First-principles data

With hybrid DFT (HSE06), we obtain for Ni2LaBaP2 [P-3m1, no. 164] (on the lattice of BaLaNi2As2) a density of states N(E) averaged over approximately EF ± 0.2 eV of 0.263 states/eV per atom.

With evGW@r2SCAN, we obtain for cubic barium fluoride [Fm-3m, no. 225] (-0.8% biaxial strain in the (110) plane) a theoretical direct band gap of 11.12 eV. Experimentally, unstrained BaF2 (fluorite, Fm-3m) has a smallest direct gap of 11.0 eV (single crystal, Γ15-Γ1 interband transition, above exciton peak, reflection spectra).

With DFT (PBEsol), we obtain for BaYCuSe3 [Cmcm] (-1% biaxial strain in the (001) plane) a volume of 24 Å^3/atom.

With hybrid DFT (HSE06), we obtain for ordered RbNaSe0.5Te0.5 [P4mm, no. 99] a volume of 34 Å^3/atom.

With HSE03, we obtain for ordered Mo0.5W0.5Pt4 [P4/m, no. 83] a theoretical electronic band gap of 0.0 eV.

Calculations on VTiSi [P4/nmm, no. 129] with N12 (remark: doubtful: the cell is unstable against strain in DFT) yield a c11 of 208.6 GPa, a c12 of 212.1 GPa, a c13 of 95.42 GPa, a c33 of 375.3 GPa and a c44 of 109.1 GPa.

Calculations on Ti3TaAl2N2 [P3m1] with DFT (PBEsol) yield a ρ(300 K) of 24 uOhm cm.

Calculations on NaAlSe2 [P-3m1] with MS2 yield a volume of 21 Å^3/atom. In experiments on NaAlSe2 (C2/c), the volume is 24.88 Å³/atom (diffraction).

Calculations on Ba6SrCa2Zn3 [Cmm2] (+1.5% biaxial strain in the (001) plane) with PET-MAD-S 1.6 (machine-learned potential) yield a lowest Γ-point phonon frequency excluding acoustic modes (imaginary reported as negative) of 37.64 cm-1.

Calculations on ThNa2As2 [P-3m1, no. 164] (on the lattice of Na2ThP2) with DFT (r2SCAN) yield a static εr of 18.

With PET-MAD-S 1.6 (machine-learned potential), we obtain for RbAgF5 [C2/m] (remark: without LO-TO splitting) an ω_max(Γ) of 599 cm-1.

Calculations on Al3Ga2InP6 [P3m1, no. 156] with HISS+SOC yield a theoretical electronic band gap of 2.2 eV.

Calculations on TiWSiGe3 [Amm2, no. 38] with LAK yield a volume of 15 Å^3/atom.

Calculations on ordered Sc0.75In0.125Al0.125N [R3m, no. 160] with PET-OMat-S+D3(BJ) (machine-learned potential) yield a volume of 11 Å^3/atom.

Calculations on Sn2AuAg2 [P3m1, no. 156] (at 3 GPa) with DFT (PBEsol) (remark: doubtful: the cells may differ in a second way, such as a distortion that only some of them made, so their differences needn't come from the stated change; without LO-TO splitting) yield an ω_max(Γ) of 168 cm-1.

Calculations on NiCu2SiSe2Te2 [C2, no. 5] with DFT (r2SCAN) yield an average nearest-neighbor distance at the 4-coordinate Ni site of 2.406 Å.

Calculations on B4P2NSb [P-4m2, no. 115] with hybrid DFT (HSE06) yield a volume of 11 Å^3/atom.

Calculations on Si3GeSn2 [P3m1, no. 156] with hybrid DFT (HSE06) yield a volume of 25 Å^3/atom.

With HISS, we obtain for ordered Hf0.6Zr0.4S1.2Se0.8 [P3m1, no. 156] (at 0.5 GPa) a theoretical direct band gap of 1.824 eV.

With r2SCAN+D4, we obtain for CsCl-type potassium hydride (+2.4% biaxial strain in the (001) plane, other dimensions held) a static εr of 11.

Calculations on PbNb2O6 (lead metaniobate) [C2/m, no. 12] with HSEsol yield a Debye temperature ΘD from the average sound velocity of 377.9 K.

Calculations on AlCoIrTi [F-43m, no. 216] with DFT (PBEsol) yield a volume of 13 Å^3/atom.

With DFT (r2SCAN), we obtain for Pd2PtTi [P4/mmm, no. 123] (on the lattice of HfPtPd2) an average distance from each atom to its closest neighbor of 2.807 Å and an average nearest-neighbor distance at the 12-coordinate Ti site of 2.821 Å.

With PET-OMAD-S (machine-learned potential), we obtain for Ag3Cs3P2 [R-3m, no. 166] (remark: without LO-TO splitting) an ω_max(Γ) of 307 cm-1.

With PET-OMat-S (machine-learned potential), we obtain for In2STe2 [Imm2, no. 44] a volume of 35 Å^3/atom.

With DFT (PBEsol), we obtain for CuAgSb2S4 [I-42m, no. 121] a density of states N(E) averaged over approximately EF ± 0.2 eV of 0.267 states/eV per atom.

Calculations on AuLi4Cl3 [Pm-3m, no. 221] with DFT (PBEsol) yield a bulk modulus of 33 GPa.

Calculations on stannite ZnCu2SiTe4 (-2.4% biaxial strain in the (100) plane) with HISS+SOC yield a volume of 26 Å^3/atom.

With DFT (r2SCAN), we obtain for MnPd2PtO6 [Cmmm] (-0.75% biaxial strain in the (001) plane) a density of states N(E) averaged over approximately EF ± 0.2 eV of 0.346 states/eV per atom, a DOS spin polarization near EF of 5.29 %, a largest local magnetic moment (spin contribution) of 4.151 Bohr magnetons, a total energy per atom referenced to zero strain of 0.916 meV/atom and a mean biaxial stress (tension positive) of -1.958 GPa.

Calculations on ordered Ga0.5Al0.5N [R-3m, no. 166] (+4.5% shear strain between [0001] and [1-100]) with DFT (r2SCAN) yield a total energy per atom referenced to zero strain of 8.781 meV/atom and a shear stress τ of 7.071 GPa.

Calculations on BeNaSb [P-6m2, no. 187] with rSCAN yield a theoretical electronic band gap of 0.4 eV.

Calculations on Sc4Bi3Te [Cmmm] with PET-MAD-S 1.6 (machine-learned potential) yield a formation energy per atom of -1.0 eV/atom.